Experiment gives unstrained CaO (Fm-3m) a band gap of 7.0 eV. At the DFT-LDA level, rock-salt CaO (Fm-3m, #225) (ε_[110] = +2.4%, uniaxial) shows a calculated band gap of 3.41 eV.
According to DFT (r2SCAN), CsUO3Br (P21/m) (+2% uniaxial strain along [010]) has an E(ε) − E(0) of 2.287 meV per atom and a σ (uniaxial, tension positive) of 1.476 GPa.
At the DFT (r2SCAN) level, tetragonal CoMgGe (P4/nmm, #129) shows a mean atomic volume of 15.1 Å³ per atom.
According to DFT (r2SCAN), monoclinic LiCaFeO3 (C2, #5) (remark: doubtful) has a hole eff. mass (directional harmonic avg.) of 3.003 mₑ.
According to DFT (PBEsol), PdSiP2 (Ima2) has a calculated band gap of 0.00 eV.
At the DFT (PBEsol) level, alpha-CsPbBr3 shows an electron effective mass m* of 0.19 mₑ.
According to DFT (PBEsol), tetragonal ZrPt2Ni (I4/mmm, #139) has an electronic density of states near the Fermi level (within about 0.2 eV) of 0.533 states/eV per atom, an average v_F of 3.596 10⁵ m/s, an isotropic shear modulus μ (Hill approximation) of 95.25 GPa, an aggregate Young's modulus Y (VRH) of 250.9 GPa, an elastic stiffness constant C11 of 303.5 GPa and an elastic stiffness constant C12 of 195.2 GPa.
According to DFT (r2SCAN), monoclinic InGa2AlAs4 (Pm, #6) has a distance from gallium to the closest atom in its first coordination shell of 2.438 Å and a maximum distance from Ga to its first-shell neighbors of 2.506 Å.
According to MACE-MPA-0 (machine-learned potential), orthorhombic Hf11Ru (Immm, #71) (biaxially strained by -2.4% in the (010) plane) has an E(ε) − E(0) of 7.569 meV per atom and an average in-plane stress (tensile positive) of -2.253 GPa.
At the DFT (PBEsol) level, rhombohedral Lu5CuSe6S2 (R3m, #160) shows a hole eff. mass (directional harmonic avg.) of 0.797 mₑ.
At the DFT (r2SCAN) level, α-PbO2-type SnO2 (ε_[001] = +1.2%, uniaxial) shows a 50th-percentile optical transition energy of 9.537 eV, an E(ε) − E(0) of 1.185 meV per atom and a σ (uniaxial, tension positive) of 2.905 GPa.
At the DFT (r2SCAN) level, cubic HfRuRhIn (P-43m, #215) (biaxially strained by -1.5% in the (111) plane) shows a mean atomic volume of 16.2 Å³ per atom.